In experiments on Bi (R-3m), the volume is 35.39 Å³/atom (diffraction). r2SCAN+D4 gives α-Bi a V/N of 35.8 Å3/atom.

SevenNet-0+D3(BJ) (machine-learned potential) gives MoSTe [No. 164] a V/N of 20.0 Å3/atom.